DFT results

h-BN (P6$_3$/mmc) by MS-B86bl => calculated band gap 4.6 eV [experimental value: band gap 6.4 eV (hexagonal, approximate)]
orthorhombic MgRb$_2$CsBr$_5$ (Immm), -0.75% (100) biaxial strain by DFT (LDA) => calculated band gap 3.6 eV
tetragonal Al$_4$InSb$_5$ (I-4) by TPSS => calculated band gap 1.3 eV
calcium ferrite-type In$_2$SrO$_4$, uniaxial strain ∥ [001]: +1.2% by DD-r2SCANH => calculated band gap 4.5 eV [experimental value: unstrained In2SrO4 (orthorhombic, Pnma): band gap 3.67 eV (powder, diffuse reflectance)]
tetragonal In$_2$YBa (P4/mmm) by AM05 => calculated band gap 0.0 eV
inverse perovskite SnSr$_3$O by hybrid DFT (HSE06) => calculated band gap 0.2 eV
monoclinic Ga$_2$Cd$_2$CaN$_4$ (Cm), lattice parameters set to CaMg$_2$Ga$_2$N$_4$ values by GW (G0W0@r2SCAN) => calculated band gap 1.5 eV
tetragonal Hf$_3$Si$_2$ (P4/mbm), -0.5% (001) biaxial strain by hybrid DFT (HSE06) => calculated band gap 0.0 eV